| Formula | Symmetry | System | Theory | Remark | Result | experimental value |
|---|---|---|---|---|---|---|
| SrZn2Ge2 | I4/mmm | - | r2SCAN+rVV10 | - | density 6.05 g/cm³; energy above competing phases -19 meV/atom; cohesive energy 3.12 eV/atom; states at Fermi level 0.16 per eV per atom | - |
| yttrium metaborate (YB3O6) | Ibam, no. 72 | - | r²SCAN | without LO-TO splitting | highest zone-center phonon frequency 1418 cm-1 | - |
| CeTh2O6 | I4/mmm, no. 139 | - | r2SCAN+rVV10 | - | formation energy -4.1 eV/atom | - |
| TaO2(OH) | Ima2, no. 46 | - | r2SCAN+D4 | - | density 6.31 g/cm³; energy above competing phases 30 meV/atom | - |
| TaNbS | P4/nmm | - | optB86b-vdW | - | formation energy -0.7 eV/atom | - |
| nickel monoaluminide (NiAl) | P2_13, no. 198 | - | r²SCAN | - | volume 12 Å³/atom | NiAl (Pm-3m): volume 11.96 Å³/atom (diffraction) |
| Sc2HfMo | Fm-3m, no. 225 | - | GGA-PBEsol | - | volume 20 Å³/atom | - |
| SrPmAlO4 | I4mm, no. 107 | - | HSE | 4f levels left out | theoretical least direct gap 5.14 eV | - |
| Rb2SBr6 | Fm-3m | - | r2SCAN+rVV10 | - | density 4.12 g/cm³; energy above competing phases 3 meV/atom; cohesive energy 2.46 eV/atom | - |
| Rb2PtSe2 | Immm, no. 71 | temperature: 300 | Boltzmann equation in PET-MAD, on a structure that the potential relaxed and DFT didn't | - | share of the lattice thermal conductivity that is tunnelling between modes at 300 K by the Boltzmann equation in a learned potential 3 %; share of the heat-carrying phonons' scattering that is by four-phonon collisions at 300 K by the Boltzmann equation in a learned potential 14 %; free path beyond which half of the heat is carried at 300 K by the Boltzmann equation in a learned potential 12.8 nm | - |
| BaSrNp2N6 | I222, no. 23 | - | r²SCAN | - | electronic permittivity 11.88; lowest optical vibration 39 cm⁻¹; highest vibration at Γ, with the longitudinal shift 850 cm⁻¹; frequency of Sr in step with its own copies 98 cm⁻¹ | - |
| YP2O6F | I-42d, no. 122 | - | r²SCAN | - | volume 16 Å³/atom | - |